Simulation summary

ScAl3O6 (R3) / PBEsol / average volume per atom 9 Å^3/atom
wurtzite indium nitride (P6_3mc) / MACE-MPA-0+D3(BJ) (machine-learned potential) / average volume per atom 16 Å^3/atom; vs lab value: volume 15.39 Å³/atom (diffraction)
WMoS2Se2 (Cm) / LDA / average volume per atom 18 Å^3/atom
cubic CuTi2S4 / r2SCAN / average volume per atom 18 Å^3/atom; vs lab value: volume 17.89 Å³/atom (293 K, diffraction)
WSSe (Cm) / rev-vdW-DF2 / average volume per atom 19 Å^3/atom
Sr6GaBiO2 (P4/mmm) / r2SCAN+rVV10 / average volume per atom 27 Å^3/atom
Mg2HgZn3O6 (C2) / PBEsol / average volume per atom 13 Å^3/atom
BeGeAsP (Pm) / PET-OMat-S (machine-learned potential) / average volume per atom 19 Å^3/atom
CsRbPt3S4 (Fmm2) / PET-MAD-S 1.6 (machine-learned potential) / average volume per atom 27 Å^3/atom
LuSiGeNbO8 (I-4m2) / PBE / average volume per atom 12 Å^3/atom
B1 cadmium oxide / PBE / average volume per atom 14 Å^3/atom; vs lab value: volume 12.95 Å³/atom (diffraction)
PbSnS2 (Amm2) / PET-OMat-S (machine-learned potential) / average volume per atom 26 Å^3/atom
ScInN2 (P4/mmm) / PBE / average volume per atom 12 Å^3/atom
Fe3Ge (Pm-3m) / PBEsol / average volume per atom 12 Å^3/atom; vs lab value: Fe3Ge (P63/mmc): volume 12.21 Å³/atom (diffraction)
Si2CGe (R3m) / SevenNet-l3i5 (machine-learned potential) (remark: doubtful: it relaxed to a cell whose proportions differ from the given one's by over 8%) / average volume per atom 15 Å^3/atom
silicon-III / PBE / average volume per atom 18 Å^3/atom; vs lab value: volume 18.26 Å³/atom (diffraction)
CdHgZn3S5 (R3m) / Stillinger-Weber (force field) / average volume per atom 22 Å^3/atom
AlIn2GaO6 (R3) / MACE-MPA-0 (machine-learned potential) / average volume per atom 11 Å^3/atom
Hf5ZrNi3Pt3Ge6 (Pmm2) / PET-OMat-S (machine-learned potential) / average volume per atom 18 Å^3/atom
Ga3Al2Sb5 (R3m) / PBE / average volume per atom 30 Å^3/atom
NaKCl2 (P4/mmm) / r2SCAN / average volume per atom 27 Å^3/atom
α-quartz silica (P3_121) / PBE / average volume per atom 13 Å^3/atom; vs lab value: volume 12.58 Å³/atom (298 K, diffraction)
HfTiS4 (Pc) / r2SCAN / average volume per atom 19 Å^3/atom
AuPb4 (Ccce) / PBE / average volume per atom 31 Å^3/atom
Mg2SSe (P4/mmm) / SevenNet-l3i5 (machine-learned potential) / average volume per atom 19 Å^3/atom
GeSb2S2Te2 (R3m) / rev-vdW-DF2 / average volume per atom 27 Å^3/atom
ZnCd3S4 (P-43m) / MACE-MPA-0 (machine-learned potential) / average volume per atom 25 Å^3/atom
In2Al3As5 (C2) / PET-MAD-S 1.6 (machine-learned potential) / average volume per atom 25 Å^3/atom
KCl (Pm-3m) / r2SCAN / average volume per atom 27 Å^3/atom; vs lab value: KCl (Fm-3m): volume 31.08 Å³/atom (298 K, diffraction)
Pd6GeSi2 (P-62m) / r2SCAN / average volume per atom 15 Å^3/atom
rock-salt ScAs (Fm-3m) / PET-MAD-S 1.6 (machine-learned potential) / average volume per atom 21 Å^3/atom; vs lab value: volume 20.39 Å³/atom (diffraction)
BST50 (I4mm) / rigid-ion Morse (force field) (remark: doubtful) / average volume per atom 12 Å^3/atom